## RbBiSb in C2/m
r²SCAN+rVV10 results
formation energy: -0.34 eV per atom

## Co5I2Se4 in No. 115
HSE06 results
calculated least direct gap: 2.49 eV

## B1 LaSb
HSE06 with spin-orbit coupling results
band gap by HSE06 with spin-orbit coupling: 0.00 eV
inversion energy by HSE06 (negative if inverted): 0.13 eV

## N5U4Zr in No. 87
r²SCAN results
formation energy: -1.59 eV per atom

## As3CsTc2W in No. 11
PBEsol, harmonic results
lowest optical phonon at Γ (negative if imaginary) by PBEsol: 36 cm⁻¹
highest phonon at Γ without the LO shift by PBEsol: 307 cm⁻¹
lowest phonon among the waves that double the cell (negative if imaginary) by PBEsol: 13 cm⁻¹
most imaginary phonon (negative, or 0 if there is none) by PBEsol: 0 cm⁻¹
top of the phonon spectrum by PBEsol: 310 cm⁻¹
mean phonon frequency by PBEsol: 160 cm⁻¹

## As3IS6 in No. 2
r²SCAN+D4 results
density: 3.20 g/cm³

## RhSiY in No. 62
r²SCAN results
calculated band gap: 0.00 eV

## B8Mo7Ta4 in No. 71, spin-paired calculation
PBE results
formation energy: -0.56 eV per atom

## Mn2TcO4 in Imma
r²SCAN+U results
density: 5.37 g/cm³
energy above competing phases: -5 meV/atom

## CrN3Nb3 in No. 221
PBE results
net magnetic moment: 0.40 μB per atom

## BaBr2ClCs in No. 62, spin-paired calculation
PBE results
volume: 44.5 Å³ per atom

## Ga3Mg in No. 139
PBE results
net magnetic moment: 0.00 μB per atom

## AgCuS in No. 14
the learned potential PET-MAD, at its own relaxed structure and not DFT's results
volume by a learned potential: 17.94 Å³ per atom
formation energy by a learned potential: -0.145 eV per atom
energy above rivals by a learned potential: 37 meV per atom
measured: AgCuS (Pmc21): volume 17.63 Å³/atom (120 K, diffraction)

## LiCrVCl6 in R3
r²SCAN+rVV10 results
largest atomic moment: 2.84 μB
magnetisation: 0.37 T
lead of parallel spins over the best other order: 1 meV per magnetic atom

## Co3Fe3Ga2 in No. 224
PBE results
net magnetic moment: 1.29 μB per atom

## Pt7Cu in Fm-3m
PBE results
formation energy: -0.07 eV per atom